{"formula": "Ge4Mo3Zr2", "sg": "No. 14", "xc": "HSEsol", "calculated bandgap energy [eV]": 0.00}
{"formula": "NiO6V2", "sg": "No. 38", "case": "(010) face, 5.3 Å film", "xc": "HSE06", "calculated bandgap energy [eV]": 3.82}
{"formula": "AsP", "sg": "R-3m", "case": "sheet, 2 layers", "experiment": "bulk P0.5As0.5 (alloy, Cmce): band gap = 0.26 eV (absorption edge from polarised infrared reflection)", "xc": "r²SCAN+D3(BJ)", "calculated bandgap energy [eV]": 1.45}
{"formula": "SiY3", "case": "thin (010)-oriented layer, about 14 Å thick, with La for the outermost Y", "xc": "r2SCAN", "calculated bandgap energy [eV]": 0.00}
{"formula": "CScSnZr", "sg": "No. 187", "xc": "HSE06", "calculated bandgap energy [eV]": 0.00}
{"formula": "HfTe5", "sg": "No. 8", "case": "two-dimensional crystal, 2 layers", "experiment": "bulk HfTe5 (Cmcm): band gap = 0.03 eV (single crystal, Arrhenius fit of resistivity)", "xc": "rVV10", "calculated bandgap energy [eV]": 0.16}
{"formula": "Al4CoNiRu2", "sg": "No. 139", "case": "(100) face, 6.2 Å film", "xc": "r2SCAN", "calculated bandgap energy [eV]": 0.00}
{"formula": "Sb2SeTe2", "sg": "No. 2", "case": "two-dimensional crystal, 2 layers", "experiment": "bulk Sb2SeTe2 (alloy, R-3m): band gap = 0.24 eV (300 K, infrared transmission)", "xc": "LDA", "calculated bandgap energy [eV]": 0.39}
{"formula": "Y2ZnIn", "case": "(110) film, about 10 Å thick, with Pb for the outermost In", "xc": "SG4", "calculated bandgap energy [eV]": 0.00}
{"formula": "GaIn8Si", "sg": "No. 1", "xc": "PBEsol", "calculated bandgap energy [eV]": 0.00}
{"formula": "Cl3CrRb", "sg": "No. 15", "xc": "PBEsol+DMFT", "remark": "not the ground state", "calculated bandgap energy [eV]": 2.27}
{"formula": "CaCl2", "sg": "P42/mnm", "case": "(101) surface, 3.5 Å film", "experiment": "bulk CaCl2 (Pnnm): band gap = 10.5 eV (single crystal, XPS and quantum yield)", "xc": "vdW-DF", "calculated bandgap energy [eV]": 4.24}
{"formula": "Ag2AuIn", "sg": "No. 164", "case": "(10-10) face, 13.1 Å film", "xc": "PBEsol", "calculated bandgap energy [eV]": 0.00}
{"formula": "Rb2SnSrTe4", "sg": "No. 121", "xc": "HSE12s", "calculated bandgap energy [eV]": 1.98}
{"formula": "S2Sc3Sn", "sg": "No. 12", "xc": "HSE06", "calculated bandgap energy [eV]": 0.00}
{"formula": "rhombohedral CrI3", "experiment": "CrI3 (R-3): optical gap = 1.5 eV (film, 1 layer, differential reflectance)", "xc": "rVV10", "calculated bandgap energy [eV]": 1.06}